Calculated properties

Q: What does DFT (PBEsol) give for Mg2 N3 Ta1 in Cmc2_1?
A: The volume is 13 Å³ per atom.

Task: estimate the r²SCAN+rVV10 result for magnesium on the gold site in Ac1 As1 Au1 H1 in P3m1 (1 in 8).
Answer: substitution energy -0.2 eV

Q: What does DFT (PBEsol) give for the (11-20) surface of Hg2Zn2S3Te in P3m1 (10.1 Å film)?
A: The calculated smallest direct gap is 0.706 eV.

Q: What does r²SCAN+rVV10 give for O4 Sn3 in P2_1/c?
A: The lattice constant a is 8.144 Å, the lattice constant b is 4.844 Å and the lattice constant c is 5.751 Å.

Q: What does HSE06 hybrid DFT give for the (100) surface of Ti5IrGa2 in I4/mmm (11.3 Å film)?
A: The work function is 4.6 eV.

Task: estimate the SOGGA result for Co5 Mn2 in C2/m.
Answer: density of states within about 0.4 eV of the Fermi level 1.328 states/eV per atom, spin polarisation near the Fermi level -31.20 % and largest spin moment on one atom 1.609 μB

Q: What does DFT (PBEsol) give for yttrium on the hafnium site in Al1 Hf4 P1 in P4/mcc (1 in 16)?
A: The density of states within about 0.4 eV of the Fermi level is 0.700 states/eV per atom.

Q: What does PET-OMat-S (machine-learned potential) give for Fe3CoNi6 in P21/m?
A: The volume is 11 Å³ per atom.

Task: estimate the DFT-LDA result for the (010) surface plane of Al3 Ni1 Y1 in Pnma (8.0 Å film).
Answer: work function 4.2 eV

Q: What does HSE06 hybrid DFT give for arsenic on the sulfur site in Ag2 Hg1 S2 Sn1 Te2 in C2 (1 in 8)?
A: The calculated gap between filled and empty levels is 0.000 eV.

Q: What does r2SCAN meta-GGA give for the (010) surface plane of Ag1 Ga1 O2 in Pna2_1 (7.1 Å film)?
A: The calculated band gap is 1.1 eV.
Measurements on bulk Ag1 Ga1 O2 (Pna21) find a band gap of 2.19 eV (powder).

Task: estimate the HSE06 hybrid DFT result for cadmium on the silver site in Ag1 W4 in I4/m (1 in 5).
Answer: density of states within about 0.4 eV of the Fermi level 0.563 states/eV per atom

Q: What does MACE-MPA-0+D3(BJ) (machine-learned potential) give for Fe1 O4 Rb2 Tl1 in I-4 (remark: not the ground state)?
A: The bulk modulus is 42 GPa.

Q: What does SG4 give for Mg3Ag2Ga9 in Immm (remark: doubtful: it includes the strain energy of another functional's geometry)?
A: The energy of formation is -0.1 eV per atom.

Q: What does r²SCAN+rVV10 give for the (11-20) surface of Mg7Pd2Ag in P3m1 (9.2 Å film) (remark: doubtful)?
A: The density of states within about 0.2 eV of the Fermi level is 0.408 states/eV per atom.

Task: estimate the HSE06 hybrid DFT result for the (100) surface of Pb7Se6Te in C2/m (13.6 Å film).
Answer: mean distance to the nearest neighbour 2.865 Å, distance between the film's outermost nuclei 12.61 Å and shortest distance between two atoms 2.771 Å

Task: estimate the r²SCAN+SOC result for silver on the gold site in Au1 Cu4 La1 in F-43m (1 in 4) (remark: doubtful: it includes the strain energy of another functional's geometry).
Answer: substitution energy 0.7 eV

Q: What does HSE06 hybrid DFT give for the (101) surface of W4Rh5Zn in P4/mmm (8.2 Å film)?
A: The density of states within about 0.2 eV of the Fermi level is 0.547 states/eV per atom.

Q: What does r2SCAN meta-GGA give for a neutral selenium vacancy defect (4-fold site) in Cu3 K1 Se2 in C2/m (36-atom cell, from the pure elements)?
A: The defect formation energy is 2.1 eV.

Q: What does r2SCAN meta-GGA give for the (100) surface plane of Sn2 Ta1 in Fddd (7.0 Å film)?
A: The work function is 4.2 eV.

Q: What does r2SCAN meta-GGA give for Cr1 Mo2 N4 W1 in P-6m2?
A: The lattice constant a is 2.807 Å, the lattice constant c is 11.20 Å, the density is 10.51 g/cm³, the mean distance to the nearest neighbour is 2.100 Å and the shortest distance between two atoms is 2.050 Å.

Task: estimate the MS-B86bl result for a neutral B interstitial in HfV2P in Cmcm (24-atom cell, from the pure elements) (remark: doubtful: it includes the strain energy of another functional's geometry).
Answer: defect formation energy -0.2 eV

Q: What does HSE12 give for the (110) surface of Y4ScCu5 in P4/mmm (4.8 Å film)?
A: The work function is 3.3 eV.

Q: What does DFT (PBEsol) give for Hf1 Nb1 Ni1 Si2 in C2/m?
A: The density of states within about 0.4 eV of the Fermi level is 0.506 states/eV per atom.